DFT results

According to DFT-PBEsol, stannite-type CuZn2GaS4 ([001] axis strained uniaxially by -0.75%) has a lattice constant a of 5.339 Å, a cell length c of 10.51 Å, a ρ_calc of 4.348 g cm⁻³, a mean nearest-neighbour (NN) spacing of 2.288 Å, a smallest first-neighbour distance of gallium of 2.288 Å and a longest Ga–X distance (X = first-shell neighbor) of 2.288 Å. When unstrained CuZn2GaS4 (I-42m) is measured, a = 5.363, c = 10.587 Å (299 K, diffraction).
According to revPBE, cubic Hf (space group Im-3m) (under an applied pressure of 2 GPa) has an atomic volume of 22.3 Å³ per atom. In the lab, Hf (P63/mmc) at ambient pressure shows a volume of 22.38 Å³/atom (diffraction).
At the DFT-PBEsol level, Cu3Sn (space group P-6m2) (on the lattice of Au3Sn) (remark: doubtful) shows an average v_F of 9.562 10⁵ m/s.
At the DFT-PBE level, GaAl2Sb3 (space group I-4m2) (-1% uniaxial strain along [001]) (remark: without LO-TO splitting) shows a highest Γ-point phonon frequency of 326 1/cm.
At the DFT-PBE level, orthorhombic TiVGe2 (space group Pmm2) shows an electronic density of states near the Fermi level (within about 0.2 eV) of 0.670 states/eV per atom, an average v_F of 3.906 10⁵ m/s, a G_Hill of 59.40 GPa, an aggregate Young's modulus Y (VRH) of 155.4 GPa, a ν_VRH of 0.308 and a longitudinal wave speed c_L in a polycrystal of 5.704 km s⁻¹.
According to MACE-MPA-0 (machine-learned potential), monoclinic ordered Ge0.25Sn0.5Si0.25O2 (space group C2/m) has an atomic volume of 10.6 Å³ per atom.
According to DFT-PBEsol, trigonal MnNi4Co5 (space group P3m1) ([1-100] axis strained uniaxially by -1.5%) has a ⟨ε_⊥⟩ of 0.447 %.
At the DFT-PBEsol level, rhombohedral ordered CuIn0.5Al0.5O2 (space group R-3m) ([0001] axis strained uniaxially by +3%) (remark: doubtful) shows a uniaxial stress σ (positive in tension) of 10.93 GPa.
At the HSEsol level, tetragonal ordered SrHf0.5Zr0.5O3 (space group P4/mmm) shows a calculated lowest direct bandgap of 5.316 eV.
According to Stillinger-Weber (force field), trigonal Cd6S2Se3Te (space group P3m1) has a second-order elastic constant C44 of 28.73 GPa, a ν_VRH of 0.259, a longitudinal wave speed c_L in a polycrystal of 4.124 km s⁻¹, a speed of sound (shear waves, polycrystal) of 2.353 km s⁻¹ and an elastic-constant Debye temperature T_D of 257.4 K.
At the DFT (LDA) level, IrCoAl2 (space group P4/mmm) (+0.8% uniaxial strain along [100]) shows a magnetization M of 0.00 Bohr magnetons per atom.
At the DFT-PBEsol level, an isolated sheet of ordered Hf0.5Zr0.5SeTe0.75S0.25 (uniaxial strain of -2% parallel to the shortest primitive vector) shows an in-plane lateral strain of 0.412 %.